Calculated properties

With PBEsol, we obtain for Cu3AsS4 (Pm) a volume per atom of 18.1 Å^3/atom. Measurements on Cu3AsS4 (Pmn21) find a volume of 18.46 Å³/atom (diffraction). With PBEsol, we obtain for V6MnCo (Cmmm) (Cmmm order) a volume per atom of 12.0 Å^3/atom. With SCAN, we obtain for Cd6SSeTe4 (P3m1) a volume per atom of 32.0 Å^3/atom. With HSE06, we obtain for Tl2ZnF4 (I4/mmm) (-2% equibiaxial strain in (001)) a volume per atom of 17.2 Å^3/atom. Calculations on Zr2O (P-3m1) with r²SCAN yield a volume per atom of 16.1 Å^3/atom. Calculations on BeSnGe2P4 (I-4) with PET-OMAD-S (machine-learned potential) yield a volume per atom of 20.4 Å^3/atom. Calculations on Hg4S2SeTe (P-4m2) with r²SCAN yield a volume per atom of 29.3 Å^3/atom. Calculations on Sc2IrCo (P4/mmm) (P4/mmm site ordering, fraction of unlike pairs = 67%) with PBEsol yield a volume per atom of 15.5 Å^3/atom.